Formula & Symmetry & Case & Theory & Remark & Result & lab value \\
\hline
lithium vanadium arsenide LiV₇As₈ & C2/m & - & r²SCAN & - & net magnetization 0.1 μB/atom & - \\
Fe2O(PO4) & Pnma & - & r2SCAN+U & - & V/N 11 A^3/atom & Fe2O(PO4) (I41/amd): volume 11.08 Å³/atom (293 K, diffraction) \\
TaC₂O₆ & P1 & - & r2SCAN+rVV10 & - & ρ 4.30 g/cm³; energy above the convex hull of competing phases 79 meV atom⁻¹; crystal binding energy relative to isolated atoms 6.49 eV/atom & - \\
Mn₂FeCo₂ intermetallic & R3̄m & - & r²SCAN & - & ΔHf -0.1 eV/atom & - \\
TeO₂F₂ & P2₁/c & - & diffusion Monte Carlo on cohesion (with LDA's fixed nodes) & - & E_coh (DMC) 3.15 eV/atom & - \\
zinc manganese oxide ZnMn₃O₄ & Pmm2 & (021) surface & r2SCAN+U & may be polar & surface energy σ 1.4 J m-2 & - \\
ScAg3GaBi3 & P3m1 & - & r2SCAN+rVV10 & - & ρ 9.20 g/cm³; energy above the convex hull of competing phases 71 meV atom⁻¹; crystal binding energy relative to isolated atoms 3.21 eV/atom; density of states at the Fermi energy 0.28 per eV per atom & - \\
PBrO4 & I-4 & - & r²SCAN & - & net magnetization 0.0 μB/atom & - \\
indium aluminum tin oxide InAlSnO₅ & Pbam & - & r2SCAN+rVV10 & - & ρ 6.32 g/cm³; energy above the convex hull of competing phases 187 meV atom⁻¹; crystal binding energy relative to isolated atoms 5.21 eV/atom & - \\
Mg2Fe2Tc2O9 & P-3c1 & - & HSE & - & net magnetization 0.0 μB/atom & - \\
copper titanium oxide Cu₄Ti₃O₈ & R3̄m & (112̄3) surface & r²SCAN & - & surface energy σ 1.0 J m-2 & - \\
iron molybdenum fluoride FeMoF₆ & Imma & - & r2SCAN+U & - & ρ 2.89 g/cm³ & - \\